1. Ba$_{2}$IrO$_{3}$ (Immm): r²SCAN calculated bandgap energy 0.00 eV
2. BiCd2AlO6 (P21/c): HSE06 calculated bandgap energy 2.07 eV
3. Al$_{2}$SnTe (I$\bar{4}$2d): HSE06+D3 calculated bandgap energy 1.60 eV
4. ordered Sn$_{0.5}$Ge$_{0.5}$Se (R3m): r2SCAN+rVV10 calculated bandgap energy 0.35 eV
5. MoTeSe (P6$_{3}$mc): HSE06 calculated bandgap energy 1.10 eV
6. ScAl3N4 (Cm): GW (G₀W₀@r2SCAN) calculated bandgap energy 5.43 eV
7. Fe$_{13}$Ti$_{7}$O$_{30}$ (P1): r2SCAN+U calculated bandgap energy 0.78 eV
8. Ba$_{3}$InN (Pm$\bar{3}$m): HSE06 calculated bandgap energy 0.00 eV
9. TlCl$_{2}$ (I4$_{1}$/a): HSE06 calculated bandgap energy 2.97 eV
10. MgZn$_{2}$O$_{3}$ (Immm): HSE06 calculated bandgap energy 3.55 eV; vs experimental value: MgZn2O3 (alloy, P63mc): band gap 3.99 eV (film, optical transmission)
11. CaY$_{2}$O (R$\bar{3}$m): r²SCAN calculated bandgap energy 0.00 eV
12. MnCu$_{4}$ (I4/m): r²SCAN calculated bandgap energy 0.00 eV